TlInTiF6 (Cm) | HISS | calculated lowest direct bandgap: 3.945 eV
FrGaS₂ (001) surface (#15), thickness t = 10.9 Å | HSE06 hybrid DFT | calculated lowest direct bandgap: 3.648 eV
beta-copper(I) iodide (#164), nanosheet, 1L | HSE06+D3 | calculated lowest direct bandgap: 3.367 eV | orientationally averaged effective hole mass (harmonic average): 0.489 m₀ [observed: bulk CuI (F-43m): band gap = 2.94 eV (300 K, direct)]
SrZnO2 (Pna21) | HSE06 hybrid DFT | calculated lowest direct bandgap: 3.705 eV [observed: SrZnO2 (Pnma): band gap = 3.95 eV (nanostructure, optical absorption edge)]
MgCd₂Te₃ (#9) | r2SCAN meta-GGA | calculated lowest direct bandgap: 1.777 eV
Ba₂ThAg₂Se₅ (010) surface (#12), thickness t = 6.5 Å | HISS | calculated lowest direct bandgap: 1.974 eV
Bi₃PS₃ (010) surface (#11), thickness t = 10.2 Å | HSE06 hybrid DFT | calculated lowest direct bandgap: 0.444 eV
ordered SnS₁.₅Se₀.₅ (#2) | PBEsol+D3(BJ) | calculated lowest direct bandgap: 1.033 eV
Cs₂TeCl₄Br₂ (100) surface (#139), thickness t = 3.8 Å | HSE06 hybrid DFT | calculated lowest direct bandgap: 3.552 eV
ordered Cd₀.₂₅Zn₀.₇₅S (112̄0) surface (#160), thickness t = 7.7 Å | HISS | calculated lowest direct bandgap: 3.800 eV [observed: Cd0.25Zn0.75S (alloy, P63mc): band gap = 3.2 eV (film, optical absorption)]
InGa4As5 (I-4m2) | HSE06 hybrid DFT | calculated lowest direct bandgap: 0.965 eV [observed: Ga0.8In0.2As (alloy, F-43m): band gap = 1.13 eV (film, 300 K, direct; epitaxial single crystal on (100) GaAs, n = 1e17-1e18 cm-3, electroreflectance)]
HfTiSnS₆ (#8) | HSE06+D3(BJ) | calculated lowest direct bandgap: 1.581 eV | orientationally averaged effective hole mass (harmonic average): 0.853 m₀
CuAsSe₂ (#62), nanosheet, 1L | HSE12s+SOC | calculated lowest direct bandgap: 0.471 eV
K2PtSb2 (Cmcm), (100) surface, 13.8 Å film | HISS (remark: doubtful: the cells may differ in a second way, such as a distortion that only some of them made, so their differences needn't come from the stated change) | calculated lowest direct bandgap: 1.389 eV
SrMg₂F₆ (#162) | TASK | calculated lowest direct bandgap: 11.07 eV
MgSeO3 (Pnma), (100) surface, 11.8 Å film | SCAN | calculated lowest direct bandgap: 3.719 eV
ordered Hf₀.₈Zr₀.₂Se₁.₆Te₀.₄ (#8), nanosheet, 2-layer | HSE06+D3(BJ) | calculated lowest direct bandgap: 0.451 eV
In₂HfSe₃ (#11) | DFT-LDA (remark: doubtful: the gap is so narrow that the bands may be crossed or inverted) | calculated lowest direct bandgap: 0.147 eV
Pb₂PdCl₆ (001) surface (#14), thickness t = 12.1 Å | DFT (PBEsol) | calculated lowest direct bandgap: 1.669 eV
anticotunnite lithium oxide (001) surface, thickness t = 5.8 Å | DFT (PBEsol) | calculated lowest direct bandgap: 2.450 eV
SiP (R-3m), sheet, 3 layers | rVV10 | calculated lowest direct bandgap: 1.887 eV [observed: bulk SiP (Cmc21): band gap = 1.71 eV]
cadmium germanium nitride (CdGeN₂) (#122), (110) slab, thickness t = 3.5 Å | r2SCAN meta-GGA | calculated lowest direct bandgap: 2.018 eV
Ga₄NAs₂Sb (#121) | HSE06 hybrid DFT | calculated lowest direct bandgap: 1.034 eV
LiBaGaP₂ (#12) | r2SCAN+D3(BJ) | calculated lowest direct bandgap: 0.976 eV
LaCuO₃ (#14) | r2SCAN+D4 | calculated lowest direct bandgap: 1.216 eV
ScOI (C2/m), sheet, 2 layers | vdW-DF3-opt2 | calculated lowest direct bandgap: 1.999 eV
CsBr₂ (110) surface (#139), thickness t = 10.3 Å | HSE06 hybrid DFT | calculated lowest direct bandgap: 3.212 eV
ordered ZnSe₀.₆Te₀.₄ (112̄0) surface (#160), thickness t = 8.2 Å | vdW-DF | calculated lowest direct bandgap: 2.050 eV
ordered Cd₀.₂Hg₀.₈Se₀.₂Te₀.₈ (010) surface (#44), thickness t = 9.1 Å | HSE06 hybrid DFT | calculated lowest direct bandgap: 1.304 eV
lanthanum diarsenide (LaAs₂) (#14), (001) slab, thickness t = 15.2 Å | MS-B86bl | calculated lowest direct bandgap: 0.460 eV
Ba2SbSnP (P21/m), (100) surface, 22.1 Å film | TM | calculated lowest direct bandgap: 0.279 eV
Cs₂TeCl₄I₂ (101) surface (#139), thickness t = 12.5 Å | HISS+SOC | calculated lowest direct bandgap: 2.774 eV